{"formula": "Bi2Ba4S", "sg": "P21/c", "xc": "DFT (PBE)", "calculated min. direct gap [eV]": 0.72}
{"formula": "AlLiSiI8", "sg": "P213", "xc": "HSE06 hybrid DFT", "calculated min. direct gap [eV]": 3.61}
{"formula": "barium manganese trioxide", "sg": "P-6m2", "xc": "HSE06 hybrid DFT", "calculated min. direct gap [eV]": 3.53}
{"formula": "BiKP2S6", "sg": "P21", "xc": "HSE06 hybrid DFT", "calculated min. direct gap [eV]": 3.16, "observed": "band gap = 2.3 eV (powder, 295 K, UV-vis diffuse reflectance)"}
{"formula": "Zn3S2O11Te", "sg": "P1", "xc": "HSE06 hybrid DFT", "calculated min. direct gap [eV]": 5.81}
{"formula": "CrVO3", "sg": "Ibca", "xc": "r²SCAN+U", "calculated min. direct gap [eV]": 1.36}
{"formula": "tetragonal yttrium oxide chloride", "sg": "P4/nmm", "xc": "HSE06 hybrid DFT", "calculated min. direct gap [eV]": 6.41}
{"formula": "Cs2RbAgF6", "sg": "Fm-3m", "xc": "r²SCANh", "calculated min. direct gap [eV]": 2.71, "calculated density [g/cm³]": 4.61}
{"formula": "Si3P2S6", "sg": "I-43m", "xc": "r²SCANh", "calculated min. direct gap [eV]": 3.83, "calculated density [g/cm³]": 2.22, "E_compound − E_competing phases [meV/atom]": 56}
{"formula": "MgBaO2", "sg": "P3121", "xc": "HSE06 hybrid DFT", "calculated min. direct gap [eV]": 4.87, "calculated density [g/cm³]": 4.76, "E_compound − E_competing phases [meV/atom]": 43}
{"formula": "CoBa2O4", "sg": "P21/c", "xc": "r²SCAN+U", "calculated min. direct gap [eV]": 1.81}
{"formula": "dichromium pentafluoride", "sg": "C2/c", "xc": "r²SCAN+U", "calculated min. direct gap [eV]": 1.68}
{"formula": "LiSrGaN2", "sg": "P21/c", "xc": "HSEsol", "calculated min. direct gap [eV]": 3.21, "calculated density [g/cm³]": 5.04, "E_compound − E_competing phases [meV/atom]": 10, "observed": "LiSrGaN2 (monoclinic): density = 4.914 g/cm³ (173 K, calculated from X-ray cell)"}
{"formula": "potassium aurate(III)", "sg": "Cmcm", "xc": "HSE06 hybrid DFT", "calculated min. direct gap [eV]": 3.72}
{"formula": "Ga2La2SrO7", "sg": "I4/mmm", "xc": "PBE0", "calculated min. direct gap [eV]": 5.76, "calculated density [g/cm³]": 6.71, "E_compound − E_competing phases [meV/atom]": 43}
{"formula": "Tl2GeBr6", "sg": "Fm-3m", "xc": "HSE06 hybrid DFT", "calculated min. direct gap [eV]": 1.38}
{"formula": "NaAg2TaS4", "sg": "I-42m", "xc": "HSE06 hybrid DFT", "calculated min. direct gap [eV]": 2.37}
{"formula": "dipotassium triselenide", "sg": "Cmc21", "xc": "HSE06 hybrid DFT", "calculated min. direct gap [eV]": 1.63}
{"formula": "BaK2I4", "sg": "Pbam", "xc": "HSE06 hybrid DFT", "calculated min. direct gap [eV]": 4.92}
{"formula": "KAsO3", "sg": "Pbcn", "xc": "r2SCAN meta-GGA", "calculated min. direct gap [eV]": 4.12}
{"formula": "BaNaCsBr4", "sg": "Pnma", "xc": "HSEsol", "calculated min. direct gap [eV]": 4.98, "calculated density [g/cm³]": 3.34, "E_compound − E_competing phases [meV/atom]": 101}
{"formula": "niobium oxide phosphate", "sg": "P4/n", "xc": "HSE06 hybrid DFT", "calculated min. direct gap [eV]": 5.20}
{"formula": "Ga2ZnGeN4", "sg": "I-42m", "xc": "r²SCANh", "calculated min. direct gap [eV]": 2.89, "calculated density [g/cm³]": 6.15, "E_compound − E_competing phases [meV/atom]": 8, "observed": "Ga2ZnGeN4 (alloy, P63mc): band gap = 3.02 eV"}
{"formula": "ScHgRbF6", "sg": "Amm2", "xc": "HSE06 hybrid DFT", "calculated min. direct gap [eV]": 5.72}